DFT results

Crystal  Symmetry  System  Functional  Remark  Calculated optical gap [eV]  experiment
ThO2  Fm-3m  on the r2SCAN structure  r2SCAN with independent particles and HSE06's gap, where absorption reaches 1 per μm  by direct transitions alone, 0.23 eV above the indirect gap  6.35  band gap = 6.0 eV (fluorite)